Calculated properties

1T-niobium ditelluride, -0.5% axial strain in the [1-100] direction by r²SCAN+D3(BJ) -> cell volume per atom 26.8 Å3/atom; vs experiment: unstrained NbTe2 (C2/m): volume 26.20 Å³/atom (diffraction)
ordered ScSi1.5Ge0.5 in R-3m by hybrid DFT (HSE06) (remark: without LO-TO splitting) -> maximum zone-center phonon frequency (no LO-TO splitting) 422 cm-1
CaC4S4 in I41/amd by hybrid DFT (HSE06) -> calculated Eg^dir 2.483 eV
ordered W0.5Mo0.5S2 in P-6m2 by BEEF-vdW (remark: without LO-TO splitting) -> maximum zone-center phonon frequency (no LO-TO splitting) 454 cm-1